DFT results

Calculations on InTi<sub>2</sub> (Cmcm) ((001) plane strained biaxially by -0.75%) with GGA-PBEsol yield a calculated electronic band gap of 0.0 eV.
With HSE, we obtain for Al<sub>6</sub>Ga<sub>2</sub>Ni (P-62m) a calculated electronic band gap of 0.0 eV.
With HISS, we obtain for NbSi (P213) a calculated electronic band gap of 0.0 eV.
Calculations on Li<sub>2</sub>ZnI<sub>4</sub> (lithium tetraiodozincate) (Cmmm) with HSE yield a calculated electronic band gap of 2.9 eV.
With HSE, we obtain for BrCaClH<sub>4</sub>O<sub>2</sub> (Cm) (in the SrH<sub>4</sub>O<sub>2</sub>BrCl lattice) a calculated electronic band gap of 5.9 eV.
With HISS, we obtain for Hg<sub>3</sub>MgTe<sub>5</sub>Zn (R3m) (uniaxial strain ε = -1.2% along [11-20]) a calculated electronic band gap of 0.8 eV.
Calculations on Pt<sub>2</sub>ScZn<sub>3</sub> (Cmmm) with HSE yield a calculated electronic band gap of 0.0 eV.
With LMBJ, we obtain for AlAsInP (R3m) a calculated electronic band gap of 2.1 eV.
With HISS, we obtain for Ta<sub>3</sub>Tl (P4/mmm) (external pressure of 3 GPa) a calculated electronic band gap of 0.0 eV.
With HSE, we obtain for Ga<sub>3</sub>NP<sub>2</sub> (I-4m2) (uniaxial strain ε = -2% along [001]) a calculated electronic band gap of 1.2 eV.
With rev-vdW-DF2, we obtain for Ge<sub>2</sub>Pd<sub>3</sub>Pt<sub>3</sub>Si (P-6) a calculated electronic band gap of 0.0 eV.
With rMS-RPBEl, we obtain for Cu3Au-type Ir<sub>3</sub>Zr a calculated electronic band gap of 0.0 eV.
Calculations on orthorhombic dicadmium stannate (uniaxially strained by +2.25% along [001], zero transverse strain) with DD-RSH-CAM yield a calculated electronic band gap of 2.9 eV.
With HSE, we obtain for YCu4Zn2 (I4/mmm) (+0.75% biaxial strain in the (001) plane) a calculated electronic band gap of 0.0 eV.
Calculations on Ca<sub>2</sub>Rh<sub>2</sub>Zn (Immm) with HSE yield a calculated electronic band gap of 0.0 eV.
With PBEsol+DMFT, we obtain for GaLaPd<sub>2</sub> (P6<sub>3</sub>/mmc) a calculated electronic band gap of 0.0 eV.
With HSE, we obtain for MnP-type platinum monosilicide (uniaxial strain ε = +2% along [001]) a calculated electronic band gap of 0.0 eV. Measurements on unstrained PtSi (B31, Pnma) find a band gap of 0 eV (a metal, no gap).
With r2SCAN+D4, we obtain for fluorite-type LaH2 (Fm-3m) (+3% biaxial strain in the (110) plane) a calculated electronic band gap of 0.0 eV. In the lab, unstrained LaH2 (Fm-3m) shows a band gap of 0 eV (metallic, no gap).
Calculations on In<sub>6</sub>Ni (P4/mmm) with HSE yield a calculated electronic band gap of 0.0 eV.
With MS1, we obtain for Mg<sub>2</sub>Nb<sub>2</sub>Se<sub>7</sub> (C2/m) a calculated electronic band gap of 0.3 eV.
With DD-RSH-CAM, we obtain for CaSeTe<sub>3</sub>Zn<sub>3</sub> (R3m) a calculated electronic band gap of 2.7 eV.
With HSE, we obtain for MoN2 (P6422) a calculated electronic band gap of 0.9 eV.
With B3PW91, we obtain for Cd5ZnS4Se2 (P3m1) a calculated electronic band gap of 2.0 eV.
Calculations on Cs2K3NaH4F2 (C2) (+1% biaxial strain in the (001) plane) with r2SCAN+SOC yield a calculated electronic band gap of 3.5 eV.